Simulation summary

According to PET-OMat-S (machine-learned potential), Ag₅CuSn₂ (Pm) (biaxial ε_∥ = +1%, (001) plane) has an energy relative to the unstrained cell of 0.489 meV/atom and a mean in-plane stress, positive in tension of 0.310 GPa. According to r²SCAN, Na₂SrCdSb₂ (Pmc2₁) has a lowest optical phonon at the zone centre (negative if imaginary) of 46.45 cm⁻¹. According to PBE, Na₂BaMgP₂O₈ (P3̄) (biaxial ε_∥ = -0.75%, (0001) plane) has a volume of 12.4 Å³ per atom. As measured, unstrained Na2BaMgP2O8 (P-3) has a volume of 12.17 Å³/atom (diffraction). According to PBEsol, In₄YAs₃N₈ (P3m1) (in the unit cell of In₄YSc₃N₈) has a density of states within about 0.4 eV of the Fermi level of 0.124 states/eV per atom.